{"compound": "cotunnite-type SrH2", "space_group": "Pnma", "method": "optB86b-vdW", "atomic volume [Å³ per atom]": 14.6, "experimental value": "volume 14.93 Å³/atom (293 K, diffraction)"}
{"compound": "CsPbClF2", "space_group": "P4mm", "method": "r²SCAN", "atomic volume [Å³ per atom]": 27.8}
{"compound": "tetragonal NdZnAsO", "space_group": "No. 129", "method": "r²SCAN", "atomic volume [Å³ per atom]": 18.4}
{"compound": "tetragonal HfAu₂", "space_group": "No. 139", "method": "r²SCAN", "atomic volume [Å³ per atom]": 18.4}